First-principles data

At the r2SCAN+rVV10 level, HfMoSe3Te in P3m1 (+1.12% shear strain between [11-20] and [0001]) shows a near-Fermi-level density of states (DOS, window half-width ≈ 0.2 eV) of 0.282 states/eV per atom, a strain energy of 0.094 meV/atom and a σ<sub>shear</sub> of 0.099 GPa.

According to r2SCAN, Li<sub>2</sub>RhIn in No. 216 (under an applied pressure of 5 GPa) has a near-Fermi-level density of states (DOS, window half-width ≈ 0.2 eV) of 0.323 states/eV per atom and a Fermi velocity averaged over the Fermi surface of 8.209 10⁵ m/s.

At the PBEsol level, ordered Cd<sub>0.5</sub>Hg<sub>0.5</sub>Te in No. 115 (+1% uniaxial deformation along [100]) shows a strain energy of 0.341 meV/atom and a σ<sub>uniaxial</sub> (tensile > 0) of 0.367 GPa.

At the HSE06@PBE level, potassium palladium(II) chloride in No. 123 ((001) biaxial strain, ε = -0.75%) shows a calculated min. direct gap of 3.104 eV. When unstrained K2PdCl4 (P4/mmm) is measured, the optical gap is 1.83 eV (single crystal, 8 K, optical absorption).

At the PBE level, an isolated sheet of molybdenum(IV) telluride (remark: without LO-TO splitting) shows a highest optical phonon frequency at Γ of 281 cm-1.

At the WC level, SrPtSb in P-6m2 (+1.5% biaxial strain in the (0001) plane) shows a near-Fermi-level density of states (DOS, window half-width ≈ 0.2 eV) of 0.468 states/eV per atom and a Fermi velocity averaged over the Fermi surface of 6.053 10⁵ m/s.

According to optB88-vdW, WMoS4 in P-6m2 (-2% uniaxial strain along [11-20]) has a volume per atom of 18.2 Å3/atom.

According to PBEsol, ordered Mg<sub>0.5</sub>Zn<sub>0.5</sub>SiN<sub>2</sub> in No. 4 ((001) plane strained biaxially by +1.5%, remaining dimensions unchanged) has a calculated min. direct gap of 3.723 eV.

At the WC level, ZrNb<sub>2</sub>MoN<sub>4</sub> in No. 156 shows a near-Fermi-level density of states (DOS, window half-width ≈ 0.2 eV) of 0.323 states/eV per atom.

According to PBEsol, ordered AgLiTa<sub>1.5</sub>Nb<sub>0.5</sub>O<sub>6</sub> in No. 146 ((0001) biaxial strain, ε = +0.8%) has a volume per atom of 11.5 Å3/atom.

At the SCAN level, AsAl<sub>2</sub>BN<sub>4</sub> in No. 8 (under an applied pressure of 6 GPa) shows a directionally averaged hole effective mass (harmonic mean) of 1.019 m0.

According to r2SCAN, MnP-type CrP in Pnma (-4.5% biaxial strain in the (100) plane) has a near-Fermi-level density of states (DOS, window half-width ≈ 0.2 eV) of 0.603 states/eV per atom, a strain energy of 65.89 meV/atom and a ⟨σ<sub>∥</sub>⟩ (tension positive) of -20.57 GPa.

At the HSE06+D4 level, zinc metasilicate ilmenite shows a calculated min. direct gap of 5.706 eV.

According to vdW-DF-C09, FePTe<sub>3</sub> in No. 12 has a volume per atom of 24.3 Å3/atom.

According to PBEsol, ordered Hf<sub>0.2</sub>Zr<sub>0.4</sub>Ti<sub>0.4</sub>N in No. 71 ((001) plane strained biaxially by +1%, remaining dimensions unchanged) has a near-Fermi-level density of states (DOS, window half-width ≈ 0.2 eV) of 0.392 states/eV per atom, a strain energy of 4.331 meV/atom and a ⟨σ<sub>∥</sub>⟩ (tension positive) of 6.335 GPa.

According to optB88-vdW, ScInAlN<sub>3</sub> in No. 156 has a volume per atom of 11.1 Å3/atom.

At the r2SCAN+SOC level, TaWAs<sub>2</sub> in No. 25 ((100) biaxial strain, ε = -2.4%) shows a near-Fermi-level density of states (DOS, window half-width ≈ 0.2 eV) of 0.366 states/eV per atom and a Fermi velocity averaged over the Fermi surface of 4.280 10⁵ m/s.

According to HSE06@PBE, InGa<sub>3</sub>Al<sub>2</sub>N<sub>6</sub> in No. 8 ((001) biaxial strain, ε = -1%) has a calculated min. direct gap of 2.900 eV.

According to PBE, ordered FeGe<sub>0.25</sub>Si<sub>0.75</sub> in No. 146 ((0001) biaxial strain, ε = +3%) (remark: doubtful: the gap is so narrow that the bands may be crossed or inverted) has a calculated energy gap of 0.10 eV.

At the PBE level, La<sub>2</sub>Sb in No. 139 ((001) biaxial strain, ε = +2%) shows a lattice constant a of 4.746 Å, a c of 18.00 Å, a crystallographic density D<sub>x</sub> of 6.547 g/cm^3, a mean nearest-neighbour (NN) spacing of 3.332 Å, a distance from antimony to the closest atom in its first coordination shell of 3.321 Å and a longest Sb bond length in the first coordination shell of 3.432 Å. Measurements on unstrained La2Sb (I4/mmm) find a = 4.626, c = 18.06 Å (powder, 298 K, X-ray diffraction) and a density of 6.87 g/cm³ (298 K, X-ray density).

According to GW (G0W0 from PBE), Ti<sub>2</sub>N<sub>2</sub>O in No. 36 has a calculated min. direct gap of 3.596 eV.

According to MACE-MPA-0 (machine-learned potential), EuSnN<sub>2</sub> in No. 156 ((10-10) biaxial strain, ε = -3%) has a volume per atom of 17.7 Å3/atom.

At the PBE level, PrNi2Sn3 in Cmcm shows a formation energy of -0.28 eV/atom.

According to r2SCAN, Zr<sub>4</sub>Hf<sub>3</sub>N<sub>7</sub> in No. 12 ((001) biaxial strain, ε = +1%) has a near-Fermi-level density of states (DOS, window half-width ≈ 0.4 eV) of 0.289 states/eV per atom, a strain energy of 3.591 meV/atom and a ⟨σ<sub>∥</sub>⟩ (tension positive) of 4.985 GPa.